| Compound | Symmetry | Case | Method | Remark | Volume [Å³/atom] | experiment |
|---|---|---|---|---|---|---|
| Li₂VNbO₆ | P4/m | - | SevenNet-l3i5 (machine-learned potential) | - | 11 | - |
| BaPbZr₂O₆ | Pmm2 | - | PBE+U | - | 15 | - |
| Ti₃Co₂SiP₂ | Cmcm | - | PBE | - | 13 | - |
| TiNbN₂ | P-6m2 | - | PET-OMAD-S (machine-learned potential) | - | 10 | - |
| W₃Ru₂Al₃ | Pmm2 | - | PET-OMat-S (machine-learned potential) | - | 15 | - |
| ordered Sn₀.₅Ge₀.₅Se | R-3m | +1.5% strain applied along the [1-100] axis | PET-OMAD-S (machine-learned potential) | - | 24 | - |
| LaYAl2O6 | P4/mmm | +0.8% uniaxial strain along [001] | PBEsol | - | 10 | - |
| delta-HfN | - | - | PBEsol | - | 11 | volume = 11.53 Å³/atom (diffraction) |
| wurtzite GaP | - | (0001) in-plane biaxial strain of +3% | PBE+D2 | - | 21 | unstrained GaP (F-43m): volume = 20.24 Å³/atom (diffraction) |
| IrPt₃Ni₄Si₈ | Pm | -0.8% strain applied along the [100] axis | SevenNet-0 (machine-learned potential) | - | 14 | - |
| KRe₂S₆ | Fd-3m | 8 GPa | CHGNet 0.3.0 (machine-learned potential) | - | 22 | - |
| 3R-MoTe₂ | - | - | optB88-vdW | - | 27 | MoTe2 (P63/mmc): volume = 24.96 Å³/atom (diffraction) |
| α-Ti | - | (0001) in-plane biaxial strain of -0.8% | EAM (force field) | - | 18 | unstrained Ti (P63/mmc): volume = 17.64 Å³/atom (diffraction) |
| Hf₂W₃N₅ | R-3m | - | MACE-MPA-0 (machine-learned potential) | - | 11 | - |
| TaMo2CrN4 | P3m1 | - | r2SCAN | doubtful | 10 | - |
| SnPbZrTiO₆ | Imm2 | (001) in-plane biaxial strain of -2.4% | PBEsol | doubtful: the cell isn't fully relaxed | 14 | - |
| SnSi₂ | Cm | +3.6% strain applied along the [100] axis | PBEsol | - | 25 | - |
| TiWSi₄ | F222 | (001) in-plane biaxial strain of +0.8% | PBEsol | - | 14 | - |
| rock-salt InTe | - | 1.5 GPa | PET-OMat-S (machine-learned potential) | - | 30 | InTe (Fm-3m) at ambient pressure: volume = 29.22 Å³/atom (diffraction) |
| Si₂GeO₆ | C222 | +0.8% strain applied along the [100] axis | rigid-ion Morse (force field) | - | 15 | - |
| Bi₂RuAlO₆ | Fm-3m | - | PBEsol | - | 11 | - |
| Sn2CSi5 | Cmm2 | - | PET-OMat-S (machine-learned potential) | - | 21 | - |
| ordered Sn₀.₅Si₀.₅O₂ | Cmmm | (001) in-plane biaxial strain of -1.5% | rigid-ion Morse (force field) | - | 10 | - |
| cubic ReO₃ | - | 10 GPa | PET-OMat-S (machine-learned potential) | - | 13 | ReO3 (Pm-3m) at ambient pressure: volume = 13.02 Å³/atom (diffraction) |